Heusler Ni2VSn (Fm-3m): theory against experiment

Lattice constant a
- calculated, PBE+D3: 5.973 Å
- calculated, rev-vdW-DF2: 6.015 Å
- calculated, LDA: 5.9 Å
- calculated, BEEF-vdW: 6.091 Å
- calculated, revPBE: 6.101 Å
- calculated, vdW-DF2: 6.211 Å
- calculated, r²SCAN: 6.018 Å
- calculated, RPBE: 6.117 Å
- calculated, PBE: 6.046 Å
- calculated, MS2: 5.971 Å
- calculated, AM05: 5.961 Å
- calculated, rVV10: 6.082 Å
- calculated, PBEsol: 5.962 Å
- calculated, revPBE+D3: 5.947 Å
- lab: 6.035 Å (diffraction)

Volume
- calculated, BEEF-vdW: 14.12 Å³/atom
- calculated, optB88-vdW: 13.81 Å³/atom
- calculated, PBE0: 13.78 Å³/atom
- calculated, r²SCAN: 13.62 Å³/atom
- calculated, SevenNet-l3i5 (machine-learned potential): 13.81 Å³/atom
- calculated, BLYP: 14.62 Å³/atom
- calculated, PBEsol: 13.25 Å³/atom
- calculated, PET-OMATPES (a learned potential that was trained on r²SCAN), at its own relaxed structure and not DFT's: 13.65 Å³/atom
- calculated, PBE: 13.82 Å³/atom
- calculated, HSE06: 13.81 Å³/atom
- calculated, vdW-DF-cx: 13.37 Å³/atom
- calculated, revPBE: 14.19 Å³/atom
- calculated, PBE+D3: 13.32 Å³/atom
- calculated, LDA: 12.83 Å³/atom
- lab: 13.74 Å³/atom (diffraction)